1. mercury(II) oxide (HgO) (I4/mmm): PBEsol+D3(BJ) volume 14 Å³ per atom; vs expt.: HgO (Imm2): volume = 16.13 Å³/atom (diffraction)
2. Cu1 Fe1 Nb3 (Fmmm): r²SCAN volume 16 Å³ per atom
3. La1 Ni1 Sb1 (P6_3/mmc), biaxial ε_∥ = +3.6%, (10-10) plane: WC density of states within about 0.2 eV of the Fermi level 0.599 states/eV per atom
4. antimony trifluoride (SbF3) (Fm-3m): BLYP+D3 volume 12 Å³ per atom; vs expt.: SbF3 (Ama2): volume = 16.76 Å³/atom (diffraction)
5. strontium chloride (SrCl2) (R-3m): PET-OMat-S+D3(BJ) (machine-learned potential) bulk modulus 22 GPa; vs expt.: SrCl2 (fluorite, Fm-3m): bulk modulus = 33.5 GPa (300 K, adiabatic, from single-crystal constants, pulse ultrasonic elastic constants)
6. Au2 Ca1 Ge1 S2 Se2 (C2), biaxial ε_∥ = +2.4%, (100) plane: HSE06+D3 electron effective mass 0.31 electron masses
7. HfCuPb (Pnma), +1% biaxial strain in the (100) plane: r²SCAN volume 20 Å³ per atom
8. Ta2Pb (I4/mmm): r2SCAN+SOC formation energy 0.3 eV per atom
9. Hf2VW3 (P4/mmm): MACE-MPA-0 (machine-learned potential) lowest optical phonon at the zone centre (negative if imaginary) 52.64 cm⁻¹
10. ordered AlGeTe0.75S0.25 (Pm): LDA (remark: doubtful: it includes the strain energy of another functional's geometry) formation energy -0.3 eV per atom
11. HgBe3S3Te (R3m): SOGGA (remark: without LO-TO splitting) highest zone-center phonon 631 cm⁻¹
12. Ga1 Mo4 Se4 Te4 (F-43m): LDA (remark: doubtful: the smearing may have much effect on the result) largest spin moment on one atom 0.000 μB